First-principles data

| compound | symmetry | case | theory | remark | top optical phonon [cm-1] | experiment |
|---|---|---|---|---|---|---|
| niningerite (magnesium sulfide) | - | - | AM05 | without LO-TO splitting | 241 | highest zone-centre phonon = 240 cm⁻¹ (infrared spectroscopy) |
| ordered Hf0.5Zr0.5Cl4 | P2 | - | PBE+D3(BJ) | without LO-TO splitting | 391 | - |
| SrPbTiSnO6 | Pmm2 | keeping the BaSrTiSnO6 lattice | MACE-MPA-0 (machine-learned potential) | without LO-TO splitting | 695 | - |
| AgAuSn | I4mm | - | MACE-MPA-0 (machine-learned potential) | without LO-TO splitting | 131 | - |
| MgLuIn3Zn3 | P-4m2 | - | PET-OMat-S (machine-learned potential) | without LO-TO splitting | 210 | - |
| TaTiAl10 | P312 | - | PET-OMat-S (machine-learned potential) | without LO-TO splitting | 347 | - |
| ordered K2Se0.25S0.75 | Pm-3m | - | DFT (PBE) | without LO-TO splitting | 170 | - |
| B2 SrCd | - | - | SevenNet-l3i5 (machine-learned potential) | without LO-TO splitting | 73 | - |
| rock-salt NbC | Fm-3m | - | DFT (PBEsol) | without LO-TO splitting | 541 | zone-centre TO phonon = 17 THz (zone-centre optical mode, TO and LO not distinguished) |
| Bi3GaBr3 | Pm-3m | - | PET-OMat-S (machine-learned potential) | without LO-TO splitting | 103 | - |
| VWO5 | Cc | - | SevenNet-l3i5 (machine-learned potential) | without LO-TO splitting | 948 | - |
| titanium nitride | - | under biaxial strain of +2% in the (001) plane, other dimensions fixed | PET-MAD-S 1.6 (machine-learned potential) | without LO-TO splitting | 530 | - |
| Ca2SbPO6 | Fm-3m | under an applied pressure of 8 GPa | MACE-MPA-0 (machine-learned potential) | without LO-TO splitting | 861 | - |
| ordered Mg0.5Zn0.5O | P-4m2 | applied [110]–[001] shear of +3.6% | rigid-ion Morse (force field) | without LO-TO splitting | 667 | - |
| tungsten triselenide | Imma | - | PET-OMAD-S (machine-learned potential) | without LO-TO splitting | 295 | - |
| fluorite-type Al2Cu | Fm-3m | - | DFT (PBE) | without LO-TO splitting | 273 | - |